{"formula": "Mg2NbRh4In intermetallic", "sg": "P4/mmm", "xc": "rVV10", "average volume per atom [Å³ per atom]": 16.2}
{"formula": "HfGeS", "sg": "P4/nmm", "measured": "volume 17.25 Å³/atom (diffraction)", "xc": "DFT-PBEsol", "average volume per atom [Å³ per atom]": 16.9}